According to r2SCAN, KScSeS (C2/m) has a volume of 24.6 Å³/atom.

At the SevenNet-0 (machine-learned potential) level, SrMgPdSi2 (I-4m2) shows a volume of 20.3 Å³/atom.

According to PET-MAD-S 1.6 (machine-learned potential), Pb2Cd2S3Te (Cm) has a volume of 25.6 Å³/atom.

At the r2SCAN level, Sc2CuGa3 (P3m1) shows a volume of 17.2 Å³/atom.

At the PBEsol level, BaMg2Au (R3m) shows a volume of 29.0 Å³/atom.

According to r2SCAN, La2PdCuGe2 (P-6m2) has a volume of 22.7 Å³/atom.

At the HSE06 level, LuInTeSe (Cm) shows a volume of 31.9 Å³/atom.

At the PBEsol level, FePtO3 (Cmmm) shows a volume of 10.7 Å³/atom.

At the PBEsol level, Mg2Sn3O8 (C2/m) shows a volume of 12.5 Å³/atom.

At the HSE06+D3 level, Zr3TiSe12 (Cm) shows a volume of 23.6 Å³/atom.

According to PET-OMat-S (machine-learned potential), Y5PtAu4 (P4/mmm) has a volume of 23.0 Å³/atom.

According to rev-vdW-DF2, Ga2TeSe (P6_3mc) has a volume of 27.9 Å³/atom.

According to rev-vdW-DF2, PdGeS2Se (C2/m) has a volume of 22.5 Å³/atom.

At the PBEsol level, Pt3Si (Pnma) shows a volume of 14.6 Å³/atom.

According to HSE03, MoCo2Cu (I4/mmm) has a volume of 11.5 Å³/atom.

According to MACE-MPA-0 (machine-learned potential), Ti2TaAlIr4Co8 (Fmm2) has a volume of 12.8 Å³/atom.

According to rVV10, MoReS3Te (Pmn2_1) has a volume of 20.2 Å³/atom.

At the r2SCAN level, Ba2PdPtS12 (P-1) shows a volume of 30.0 Å³/atom.

At the r2SCAN level, BaN6 (P21/m) shows a volume of 16.2 Å³/atom.

According to PBEsol, TiV4Mo (Cmmm) has a volume of 13.8 Å³/atom.

According to rev-vdW-DF2, ZnGa2Se2S2 (Pm) has a volume of 21.9 Å³/atom.

According to SevenNet-l3i5 (machine-learned potential), SrPbH6 (R-3) (remark: doubtful) has a volume of 11.3 Å³/atom.

At the PET-OMat-S (machine-learned potential) level, InGa4PN3Sb (Cm) shows a volume of 17.0 Å³/atom.

At the HSE06 level, Ba5Bi2O2 (C2/m) shows a volume of 35.1 Å³/atom.

At the PET-OMat-S (machine-learned potential) level, TiPtAu (P4/nmm) shows a volume of 16.5 Å³/atom.

At the r2SCAN level, Rh4Co (C2/m) (remark: doubtful) shows a volume of 13.3 Å³/atom.

At the MACE-MPA-0 (machine-learned potential) level, MnGe2 (I4/mcm) shows a volume of 15.3 Å³/atom.

According to EAM (force field), FePd4Co3Pt (Cm) has a volume of 13.3 Å³/atom.

According to PBEsol, Pd7Ag2 (P-31m) has a volume of 15.0 Å³/atom.

Measurements on Ba3Si2As4 (C2/c) find a volume of 30.00 Å³/atom (diffraction). According to PET-OMat-S (machine-learned potential), Ba3Si2As4 (C2/c) has a volume of 31.4 Å³/atom.

At the r2SCAN level, K2NH5 (Cm) shows a volume of 15.6 Å³/atom.

As measured, Ta2O5 (Pmmm) has a volume of 12.73 Å³/atom (diffraction). At the MACE-MPA-0 (machine-learned potential) level, Ta2O5 (Pbam) shows a volume of 17.4 Å³/atom.